Calculated properties

compound, symmetry, system, theory, remark, result, experimental value
hexagonal lanthanum oxysulphide, No. 164, "(10-10) biaxial strain, ε∥ = +2.4%, ε⊥ = 0", rSCAN, -, harmonic mean of the directional hole effective masses 1.320 mₑ, -
FeNi9, No. 187, -, PET-OMat-S (machine-learned potential), -, elastic modulus C44 59.35 GPa, -
LaBiFe2O6, No. 146, -, GGA-PBE, -, harmonic mean of the directional hole effective masses 2.894 mₑ; largest on-site spin moment 3.696 Bohr magnetons, -
CaPd2As2, I4/mmm, -4.5% biaxial strain in the (001) plane, PET-OMat-S (machine-learned potential), -, E_strained − E_unstrained 25.51 meV/atom; average in-plane stress (tensile positive) -4.565 GPa, -
ordered BiSbSe1.5Te1.5, No. 160, -, PBE+D3(BJ), doubtful: the gap is so narrow that the bands may be inverted, electron band mass 0.12 mₑ, -
Ge2CO6, No. 5, -, GGA-PBEsol, -, electron band mass 0.52 mₑ, -
Zn2SnGeO6, R3, at 4 GPa, GGA-PBE, -, length of lattice vector a 5.182 angstrom; unit-cell parameter c 13.91 angstrom; ρ_calc 6.439 g/cm³; average nearest-neighbor distance 1.961 angstrom; shortest bond length from O to its first coordination sphere 1.898 angstrom; d_max from O to its first coordination shell 2.258 angstrom, -
zinc-blende cadmium(II) telluride, -, -1% equibiaxial strain in (111), CHGNet 0.3.0+D3(BJ) (machine-learned potential), -, E_strained − E_unstrained 0.162 meV/atom; average in-plane stress (tensile positive) -0.052 GPa, -
L12 Ni3Fe, -, external pressure of 2.5 GPa, DFT-LDA, -, DOS within ~0.2 eV of EF 0.814 states/eV per atom; average band velocity magnitude at EF 2.684 10⁵ m/s; spin polarization ratio near the Fermi energy -60.33 %; largest on-site spin moment 2.742 Bohr magnetons, "Ni3Fe (Cu3Au type, Pm-3m) at ambient pressure: ordered moment = 2.99 μB (for Fe, ordered state)"
ordered Ga0.5Al1.5O3, No. 146, -, GGA-PBEsol, -, length of lattice vector a 4.832 angstrom; unit-cell parameter c 13.12 angstrom; ρ_calc 4.631 g/cm³; average nearest-neighbor distance 1.873 angstrom, -
InGa2N3, No. 119, +2% equibiaxial strain in (001), HSE06@PBE, -, calculated minimum direct band gap 1.747 eV, -
Ti3V2Ge3, No. 193, -0.8% strain applied along the [0001] axis, LDA (VWN), -, DOS within ~0.4 eV of EF 0.754 states/eV per atom, -
ordered Sn0.5Ge0.5O2, No. 65, +3% equibiaxial strain in (010), rigid-ion Morse (force field), -, volume per atom 11.2 Å^3/atom, -
Ba3In2O6, No. 139, -2.4% equibiaxial strain in (100), GGA-PBEsol, -, electron band mass 0.32 mₑ, -
sodium orthostannate, No. 2, -, PET-MAD-S 1.6 (machine-learned potential), -, volume per atom 14.8 Å^3/atom, "volume = 15.05 Å³/atom (293 K, diffraction)"
MoSiC2, P3m1, -, PET-MAD-S 1.6 (machine-learned potential), -, elastic modulus C44 48.28 GPa, -